Computed values

compound	space group	system	theory	remark	top optical phonon [cm-1]	observed
yttrium aluminum germanide YAl2Ge2	P-3m1	-	PBEsol	without LO-TO splitting	298	-
CaF2 (calcium fluoride)	Fm-3m	applied [110]–[001] shear of +2.25%	SevenNet-l3i5 (machine-learned potential)	without LO-TO splitting	305	unstrained CaF2 (fluorite, Fm-3m): highest zone-centre phonon = 323 cm⁻¹ (single crystal, 300 K, Raman spectroscopy)
Pd6Au2CdAg3	I4mm	-	SevenNet-0 (machine-learned potential)	without LO-TO splitting	166	-
B2PAs	Pmc21	+2.4% (001) biaxial strain	GFN1-xTB (tight binding)	without LO-TO splitting	727	-
TiS (titanium(II) sulfide)	I41md	-	BLYP	without LO-TO splitting	352	-
YRuCu	Imma	-	PET-OMat-S (machine-learned potential)	without LO-TO splitting	246	-
In2AuAsTe2	I-4m2	-	PET-OMAD-S (machine-learned potential)	without LO-TO splitting	201	-
ScAl3N4	Amm2	+1% biaxial strain in the (010) plane	r2SCAN	without LO-TO splitting	734	-
LaSi2TaO8	I-4	-	r2SCAN	without LO-TO splitting	866	-
YHfIr2Al intermetallic	I-4m2	constrained to the YTiIr2Al lattice	PBEsol	without LO-TO splitting	367	-
iron cobalt germanide Fe2Co3Ge	P-3m1	-	MACE-MPA-0 (machine-learned potential)	without LO-TO splitting	255	-
zirconium palladium silicide Zr6PdSi2	P-62m	-	PBEsol	without LO-TO splitting	313	-
scandium silver silicide ScAg2Si2	I4/mmm	-	SevenNet-l3i5 (machine-learned potential)	without LO-TO splitting	522	-
hafnium niobium vanadium sulfide Hf2NbV5S12	P1	+3.6% (001) biaxial strain	r2SCAN	without LO-TO splitting	422	-
NdCoSi3	I4mm	-	PBEsol	without LO-TO splitting	406	-
Bi2Se3 (bismuth triselenide)	P21/m	-1.5% (100) biaxial strain	r2SCAN	without LO-TO splitting	179	unstrained Bi2Se3 (R-3m): highest zone-centre phonon = 172.5 cm⁻¹ (Raman)
ordered Cs0.5K0.5MgAs	P4mm	-	PBEsol	without LO-TO splitting	292	-
tetradymite-type Bi2Te2Se	-	-	GFN1-xTB (tight binding)	without LO-TO splitting	179	highest zone-centre phonon = 154.6 cm⁻¹ (ordered tetradymite, quintuple layers Te-Bi-Se-Bi-Te, single crystal, 10 K, Raman scattering)
Y2ZnGa intermetallic	P4/mmm	-	MACE-MPA-0 (machine-learned potential)	without LO-TO splitting	143	-
HgPbSeTe	P-6m2	constrained to the SnHgSeTe lattice	r2SCAN+rVV10	without LO-TO splitting	163	-
Ti2CuAg3 intermetallic	P-6m2	+1.5% biaxial strain parallel to (11-20), zero out-of-plane strain	r2SCAN	without LO-TO splitting	203	-
ordered ScIn0.5Ga0.5O3	P-3m1	uniaxial [0001] strain of -2%	r2SCAN	without LO-TO splitting	675	-
chalcopyrite CuBSe2	I-42d	-	r2SCAN	without LO-TO splitting	579	-
alpha-magnesium dichloride	-	applied [1-100]–[11-20] shear of +1.8%	optPBE-vdW	without LO-TO splitting	338	-